First-principles data

| Compound | Symmetry | Method | Remark | Result | measured |
|---|---|---|---|---|---|
| SrNiZn₂Ga | P4/mmm, no. 123 | r²SCAN | - | R(450 nm) 60 %; R(550 nm) 54 %; R(633 nm) 48 %; R(650 nm) 47 % | - |
| ZnBeSe₂ | Cm, no. 8 | r²SCAN | - | m*h,b 0.23 mₑ; hole effective mass at 25° from the c* axis 0.71 mₑ; hole effective mass along [10−1] 3.8 mₑ | - |
| Rh₂UO₆ | P4₂/mnm, no. 136 | r²SCAN | - | electron band mass 22.00 mₑ | - |
| CoNi | P4/nmm | r²SCAN | metallic, and in good metals electrons carry most of the heat | Pugh's ratio B/G 2.02; P-wave velocity VP 6.31 km/s; S-wave velocity VS 3.45 km/s; average sound speed v_avg 3.85 km/s; Debye temperature (ΘD) 521 K; lower limit of lattice thermal conductivity 1.5 W/(m·K) | - |
| HfRh₂Au | P4/mmm, no. 123 | r²SCAN | - | second-order elastic constant C11 320 GPa; second-order elastic constant C12 159 GPa; second-order elastic constant C13 173 GPa; second-order elastic constant C33 323 GPa; second-order elastic constant C44 133 GPa; second-order elastic constant C66 126 GPa | - |
| FeCoNi₂ | I4/mmm, no. 139 | r²SCAN | - | ΔHf -0.10 eV per atom | - |
| KLiSb₂S₄ | Cmcm, no. 63 | r²SCAN | - | average Bader volume of K 21.2 Å³; average Bader volume of Li 3.3 Å³; average Bader volume of Sb 20.7 Å³; average Bader volume of S 30.6 Å³ | - |
| CaSiO₃ | P2₁/m, no. 11 | r²SCAN | - | energy offset between the first and second valence bands 0.16 eV | - |
| Zr4Mo3 | P6/mmm | r²SCAN | - | R(450 nm) 63 %; R(550 nm) 64 %; R(633 nm) 66 %; R(650 nm) 66 % | - |
| Ca₈In | I4/mmm, no. 139 | r²SCAN | - | density of states at the Fermi level 0.69 per eV per atom | - |
| TbFe(CN)₆·4H₂O | Cmcm, no. 63 | r²SCAN+rVV10 | 4f levels left out; 4f moments left out | bandgap pressure coefficient αP -38.7 meV/GPa; calculated ∂Eg/∂(ln V) 1.52 eV; calculated change in the smallest direct energy gap per unit volumetric strain 1.79 eV; logarithmic volume derivative of the magnetic moment 0.02; bulk modulus (K) 39.3 GPa | - |
| NaBeSb | P6₃/mmc, no. 194 | r²SCAN shifted to the HSE06 gap | - | ordinary refractive index at 589 nm 4.35; refractive index along the c axis at 589 nm 4.46 | - |
| Hf5IrZn4 | P4/mmm | r²SCAN | - | nearest-neighbour Hf–Ir distance 2.82 angstrom; nearest-neighbour Hf–Zn distance 2.83 angstrom | - |
| ZrTa | P4/nmm, no. 129 | r²SCAN | - | density of states at the Fermi level 1.23 per eV per atom | - |
| Cs2RbAg3Bi2 | R-3m | r²SCAN+rVV10 | - | nearest-neighbour Ag–Bi distance 2.79 angstrom; nearest-neighbour Cs–Bi distance 3.76 angstrom; nearest-neighbour Rb–Bi distance 4.24 angstrom | - |
| Na₂TlLaBr₆ | R3, no. 146 | r²SCAN+rVV10 | - | energy above the convex hull 65 meV atom⁻¹; atomisation energy per atom 3.55 eV per atom; mass per unit volume 4.30 g/cm³; DFT+SOC formation energy -1.757 eV per atom | - |
| szomolnokite (FeSO4·H2O) | C2/c | r²SCAN+U | - | shear modulus 24.8 GPa; Young's modulus E 64.1 GPa; Poisson's ratio 0.29; mass per unit volume 3.07 g/cm³; bulk modulus (K) 47.0 GPa; AU 1.1 | density 3.08 g/cm³ (szomolnokite, from X-ray cell), bulk modulus 45 GPa (high-pressure diffraction) |
| Sc₄P₂SeS | I-4m2, no. 119 | r²SCAN | - | hyperbolic bandwidth 0.00 eV; average interband ε₂ between 800 and 2500 nm 7.4 | - |
| Rb₂BiPuS₄ | P2/m, no. 10 | r²SCAN+rVV10 | - | energy above the convex hull 0.0 meV atom⁻¹; atomisation energy per atom 3.98 eV per atom; mass per unit volume 5.50 g/cm³; DFT+SOC formation energy -1.391 eV per atom | - |
| ScZrTe4 | P2/m | r²SCAN+rVV10 | - | R(450 nm) 30 %; R(550 nm) 39 %; R(633 nm) 44 %; R(650 nm) 43 % | - |
| TlMgVO₄ | F-43m, no. 216 | r²SCAN + spin-orbit coupling | - | spin-splitting energy ΔE (VB) 0.00 meV; spin-splitting energy ΔE (CB) 62 meV; SOC-induced spin-splitting parameter α (conduction band) 0.36 eV Å | - |
| CuZnSi₂O₆ | C2/c, no. 15 | r²SCAN | - | effective hole mass parallel to a 6.2 mₑ; m*h,b 6.6 mₑ | - |
| C₁₈H₃₂CuN₂O₈P₂ | P-1, no. 2 | r²SCAN+rVV10 | - | me* at 31° from the (100) plane normal 17 mₑ; electron effective mass along a direction 14° from [1−11] 33 mₑ | - |
| Sr₄Au₂In₅ | P2/m, no. 10 | r²SCAN | - | 5d-projected electron count per Au site in the occupied bands 9.8; band center ε_5d − EF of occupied Au states -4.64 eV; 5s-projected electron count per In site in the occupied bands 1.4; band center ε_5s − EF of occupied In states -5.16 eV; 5p-projected electron count per In site in the occupied bands 2.4; band center ε_5p − EF of occupied In states -1.89 eV | - |
| Ni3B | Pnma | r²SCAN | - | nearest-neighbour Ni–B distance 2.01 angstrom | - |
| Ca₅Sn₂P₆ | Pbam, no. 55 | r²SCAN | - | shear modulus 30.8 GPa; Young's modulus E 77.4 GPa; Poisson's ratio 0.26; mass per unit volume 3.34 g/cm³; bulk modulus (K) 52.4 GPa; AU 0.64 | - |
| ScVIr₂Sb₂ | Pmn2₁, no. 31 | r²SCAN | - | second-order elastic constant C11 253 GPa; second-order elastic constant C12 106 GPa; second-order elastic constant C13 116 GPa; second-order elastic constant C22 246 GPa; second-order elastic constant C23 114 GPa; second-order elastic constant C33 241 GPa | - |
| Sc₄GeSeS₂ | P2/m, no. 10 | r²SCAN | - | optical absorption per unit volume of a small spherical particle in water between 400 and 700 nm 20 μm²/μm³; optical absorption per unit volume of a small spherical particle in water between 700 and 1350 nm 14 μm²/μm³ | - |
| AmNbO₄ | P2/c, no. 13 | r²SCAN shifted to the HSE06 gap | - | direct absorption onset at α = 1 μm⁻¹ 3.37 eV; calculated blueshift of the absorption onset from the bandgap 0.01 eV; direct absorption onset at α = 10 μm⁻¹ 4.77 eV; direct absorption coefficient at 589 nm 0.00 per μm; ideal solar cell efficiency for a 0.5 μm thick absorber with direct absorption only 1.4 % | - |
| MnSnO3 | Pnma | r²SCAN+U | - | bulk modulus B 182 GPa | bulk modulus 196 GPa (perovskite structure, powder, isothermal, zero-pressure value from 7-20 GPa data, derivative assumed 4, static compression) |
| K₃PrPm₂O₆ | C2/m, no. 12 | r²SCAN | - | 2p-projected electron count per O site in the occupied bands 5.0; occupied O 2p band center relative to the valence band maximum -0.89 eV | - |
| La3InGe | Fmmm | r²SCAN | - | In–In nearest-neighbor distance 2.88 angstrom; nearest-neighbour La–Ge distance 3.16 angstrom | - |